First-principles data

Within r²SCAN, BeZn4Se3Te2 (Imm2) (ε_[010] = -1%, uniaxial) is found to have a low-frequency dielectric constant of 9.7. Within r²SCAN, Ta3AlC2 MAX phase (ε_[1-100] = +0.5%, uniaxial) (remark: without LO-TO splitting) is found to have a highest-frequency Γ mode without LO–TO splitting of 697 1/cm. LaPdGe2Sn (I4mm) was studied in PET-OMat-S (machine-learned potential), where its modulus of rigidity (Hill average) equals 25.08 GPa, its E_VRH equals 67.95 GPa, its C11 equals 107.2 GPa, its C12 equals 66.16 GPa, its C13 equals 57.47 GPa and its C33 equals 126.3 GPa. NaCuHgSiS4 (I-4) was studied in PBEsol, where its CBM effective mass equals 0.18 m_e. HfPdCuIn (F-43m) ((110)-plane biaxial strain: +3%) was studied in PBEsol, where its average DOS within approximately ±0.2 eV of the Fermi level equals 0.408 states/eV per atom, its ⟨v_F⟩ equals 4.964 10⁵ m/s, its elastic strain energy equals 19.42 meV per atom and its direction-averaged in-plane stress σ_ip (positive for tension) equals 6.037 GPa. Within PBEsol, In4CN2O (I-42m) is found to have an average volume per atom of 15.9 Å^3/atom. Au2SiTe3 (Cmc21) was studied in HSE06+D3(BJ), where its calculated minimum direct energy gap equals 1.213 eV. Within r²SCAN, In2BP3 (I-4m2) (remark: doubtful) is found to have a CBM effective mass of 0.26 m_e. Within PBEsol, CsMgAgS2 (Cmme) is found to have a low-frequency dielectric constant of 9.9. Pb3Sn2Se2Te3 (R3m) was studied in PBEsol, where its bulk modulus equals 49 GPa. Within r²SCAN, B4P2AsSb (R3m) is found to have a CBM effective mass of 0.31 m_e. Rb4OSe (P4/mmm) was studied in LDA, where its harmonic average of the effective mass of holes over crystal directions equals 3.049 m_e. Within PBEsol, NbRu2CN2 (Amm2) is found to have an average volume per atom of 10.0 Å^3/atom. Within SevenNet-l3i5 (machine-learned potential), Mg2CuPt3Zn6 (Imm2) is found to have a speed of sound (shear waves, polycrystal) of 1.806 km/s and a θ_D^el of 238.8 K. Within PET-OMat-S (machine-learned potential), Ba3Ti2S6 (I4/mmm) (remark: without LO-TO splitting) is found to have a highest-frequency Γ mode without LO–TO splitting of 368 1/cm. Within LDA, TiNbAlN (P-6m2) is found to have an average volume per atom of 13.2 Å^3/atom. LiIrSe2 (R-3m) was studied in PBEsol (remark: without LO-TO splitting), where its highest-frequency Γ mode without LO–TO splitting equals 213 1/cm. Ti2YS (R3m) was studied in r2SCAN+SOC, where its formation energy per atom equals -0.66 eV/atom. CaPdAl (P4/nmm) was studied in AM05, where its average volume per atom equals 20.9 Å^3/atom. Sr2IrZn (R3m) was studied in PBEsol, where its C33 equals 23.25 GPa, its C44 equals 4.33 GPa, its polarization-averaged intraband plasma energy equals 3.619 eV, its ω_p (basal plane) equals 3.582 eV, its intraband plasma frequency ω_p (E ∥ c) equals 3.690 eV and its direction-averaged resistivity scaling figure of merit (ρ_0λ) equals 16.96 10⁻¹⁶ Ω m². Within r²SCAN, Ir2CuZn (P4mm) (ε_[100] = +0.75%, uniaxial) is found to have a lattice constant c of 7.211 Å, a theoretical density of 15.85 g cm⁻³, a mean nearest-neighbor separation of 2.616 Å, a shortest Cu–neighbor distance in the first coordination shell of 2.579 Å, a distance from copper to the furthest atom in its first coordination sphere of 2.740 Å and an average transverse strain of -0.304 %. La2InSn3Al4 (Amm2) (on the lattice of La2InGa3Al4) was studied in HSE06, where its average DOS within approximately ±0.2 eV of the Fermi level equals 0.375 states/eV per atom. Within Stillinger-Weber (force field), CdHg2Zn2Se5 (R3m) is found to have a bulk modulus of 58 GPa. Within r²SCAN, CuPt2Zn (I-4m2) is found to have an average volume per atom of 14.0 Å^3/atom. Within SevenNet-l3i5+D3(BJ) (machine-learned potential), NbRhPb (F-43m) is found to have a formation energy per atom of -0.01 eV/atom. Within HSE06, BaAu2P4 (Fddd) ((010)-plane biaxial strain: -1%) is found to have an average volume per atom of 23.2 Å^3/atom. Experimentally, unstrained BaAu2P4 (Fddd) has a volume of 22.54 Å³/atom (293 K, diffraction). Ga3BNSb3 (Amm2) was studied in PET-OMAD-S (machine-learned potential), where its bulk modulus equals 71 GPa. lithium orthoniobate (I4/mmm) was studied in PBEsol, where its calculated bandgap equals 1.18 eV. Within PET-OMat-S (machine-learned potential), BaMg4La (F-43m) (remark: without LO-TO splitting) is found to have a highest-frequency Γ mode without LO–TO splitting of 230 1/cm. Within PBEsol, Ag2CdSnSe3S (Pm) is found to have a formation energy per atom of -0.24 eV/atom. Within PBEsol+SOC, Rh2PdAl (I4/mmm) is found to have an average DOS within approximately ±0.2 eV of the Fermi level of 1.210 states/eV per atom and a ⟨v_F⟩ of 2.202 10⁵ m/s. Hf2PdSb3 (P-4m2) was studied in r2SCAN+SOC, where its average volume per atom equals 22.1 Å^3/atom.